| formula | symmetry | system | theory | formation energy [eV/atom] | experiment |
|---|---|---|---|---|---|
| TaHoN2 | Pnma | - | DFT-r2SCAN | -1.7 | - |
| Ti2Fe4O9 | C2/c | - | r2SCAN+U | -2.3 | - |
| V2TaC | P-3m1 | - | DFT-r2SCAN | -0.3 | - |
| ScGe | Cmcm | - | DFT-PBEsol | -0.9 | - |
| HfZr2N3 | Immm | - | DFT-r2SCAN | -1.9 | - |
| α-Bi2Te3 | - | - | optB86b-vdW | -0.2 | formation enthalpy = -79.1 kJ/mol (at 298 K, by electromotive force measurements) |
| PdCuCsSe5 | P21/m | - | r2SCAN+rVV10 | -0.5 | - |
| Ca5Sn2 | Cccm | - | DFT-r2SCAN | -0.6 | - |
| γ-MoC | - | - | r2SCAN+rVV10 | -0.2 | formation enthalpy = -8.4 kJ/mol (simple hexagonal, 298 K) |
| PbCaBa | Pnma | - | DFT-r2SCAN | -0.8 | - |
| KTlSbF5 | Cmcm | - | DFT-r2SCAN | -2.5 | - |
| BeCd8Mg7Se8S8 | Cm | - | HSEsol | -1.1 | - |
| chalcopyrite MgSiP2 | - | - | r2SCAN+rVV10 | -0.5 | - |
| Zn(NO3)2·2H2O | P21/c | - | r2SCAN+D4 | -0.8 | formation enthalpy = -264.94 kcal/mol for Zn(NO3)2(H2O)2, or -0.76593 eV/atom (298 K) |
| GeSeS | P21/c | - | DFT-r2SCAN | -0.3 | - |
| RuSiB | Pnma | without spin polarization | DFT-r2SCAN | -0.1 | - |
| Rh3Mg2P | Cmmm | without spin polarization | DFT-r2SCAN | -0.6 | - |
| PtZr32Te31 | Cm | no spin | DFT-r2SCAN | -1.0 | - |
| YCCl | C2/m | - | rev-vdW-DF2 | -1.4 | - |
| LiLaBi | P63/mmc | - | r2SCAN+rVV10 | -0.9 | - |
| SnZrCu2 | P63/mmc | - | DFT-PBEsol | -0.3 | - |
| HfLi2N2 | P-3m1 | - | DFT-r2SCAN | -1.4 | - |
| Ga2Pd5Y | I4/mmm | - | DFT-r2SCAN | -0.8 | - |
| GaSiSe | R3m | - | r2SCAN+D4 | -0.1 | - |